crystal, symmetry, system, experiment, method, remark, top zone-centre optical mode [cm⁻¹]
L12 Ni3Ge, Pm-3m, -, -, PET-OMat-S (machine-learned potential), without LO-TO splitting, 287
Ti2TaCo3, Cm, -, -, PET-OMat-S (machine-learned potential), without LO-TO splitting, 315
SiGe, Pmma, +3.6% shear strain between [010] and [100], "Si0.5Ge0.5 (diamond-type random alloy, Fd-3m): highest zone-centre phonon 490 cm⁻¹ (film, 300 K, Raman scattering)", DFT-PBEsol, without LO-TO splitting, 479
zinc-blende mercury sulfide, -, -, "HgS (F-43m): highest zone-centre phonon 177 cm⁻¹ (film, optical spectra)", Stillinger-Weber (force field), without LO-TO splitting, 349
ordered Ge0.25Si0.75, C2, "biaxially strained by -4.5% in the (001) plane, cell otherwise fixed", "Ge0.25Si0.75 (diamond-type random alloy, Fd-3m): highest zone-centre phonon 502 cm⁻¹ (film, 300 K, Raman scattering)", MACE-MPA-0 (machine-learned potential), without LO-TO splitting, 518
MgAgAs-type ScAuSn, -, uniaxial strain ∥ [001]: +3%, -, DFT-r2SCAN, without LO-TO splitting, 207
γ-indium monoselenide, -, uniaxial strain ∥ [0001]: -2%, "unstrained InSe (gamma (layered), R3m): highest zone-centre phonon 227 cm⁻¹ (Raman)", PBE+D3(BJ), without LO-TO splitting, 222
Lu3AlO6, Pm, -, -, SevenNet-l3i5 (machine-learned potential), without LO-TO splitting, 698
ZrSnSe4, -, "freestanding sheet, +3% equibiaxial in-plane strain", -, PET-OMat-S+D3(BJ) (machine-learned potential), without LO-TO splitting, 239
InGa2PAs2, P3m1, uniaxial strain ∥ [11-20]: +3%, -, DFT-r2SCAN, without LO-TO splitting, 328
GaAlSb2, R3m, -, -, MACE-MPA-0 (machine-learned potential), without LO-TO splitting, 281
Ba3Ti2PbO9, Amm2, -, -, SevenNet-l3i5 (machine-learned potential), without LO-TO splitting, 677
nickel monoboride, Cmcm, uniaxial strain ∥ [001]: -1.5%, -, PET-MAD-S 1.6 (machine-learned potential), without LO-TO splitting, 754
ordered GeZr0.5Ti0.5O3, Pmm2, -, -, MACE-MPA-0 (machine-learned potential), without LO-TO splitting, 815
zirconium silicate, P6_3mc, -, "ZrSiO4 (zircon, tetragonal, I41/amd): highest zone-centre phonon 1008 cm⁻¹ (Raman spectroscopy)", DFT-PBE, without LO-TO splitting, 1087
wurtzite magnesium selenide, -, -, -, DFT-PBEsol, without LO-TO splitting, 289